compound  space group  case  functional  remark  result  expt.
NiAs-type NiTe  P6₃/mmc, #194  -  r2SCAN meta-GGA  -  cell volume per atom 18.3 Å^3/atom  volume = 18.15 Å³/atom (diffraction)
ThB₂O₅  P3₁21, #152  compare: mixture  BEEF-vdW against the same mixture relaxed again  -  ΔE vs. competing-phase mixture (BEEF-vdW) -17 meV atom⁻¹  -
wolframite-type InVO₄  P2/c, #13  -  HSE06 hybrid DFT  -  calculated electronic band gap 3.04 eV  -
NaLiMgSn₂Se₄  R3m, #160  (0001) face  r²SCAN+rVV10  may be polar  surface energy 0.42 J m-2  -
ZrIrAu  Cmcm, #63  (110) face  r2SCAN meta-GGA  -  surface energy 1.45 J m-2  -
BeGa2SbAsTe  P3m1  -  r²SCAN+rVV10  -  elastic shear modulus 40 GPa; Young's modulus (Y) 98 GPa  -
KNa3Nb2SbAsO12  C2/m  -  r2SCAN meta-GGA  -  cell volume per atom 13.3 Å^3/atom  -
Ir₄Si₃As₂Te₃  P1, #1  (021) face  r²SCAN+rVV10  may be polar  surface energy 1.42 J m-2  -
AlSi23C23N  P3m1  -  r2SCAN meta-GGA  -  formation energy -0.32 eV atom⁻¹  -
Si₃P₂S₃  Fm3̄m, #225  carriers: electrons  HSE06 with spin-orbit coupling where it matters, over all directions  -  CBM effective mass 0.61 m0  -
Tl₂Sc₆N₃S₂  P3̄m1, #164  -  r2SCAN meta-GGA  -  cell volume per atom 16.1 Å^3/atom  -
(CO₂)(TeF₆)₂  C2/m, #12  -  r²SCAN+rVV10  -  net spin moment 0.00 μB per atom  -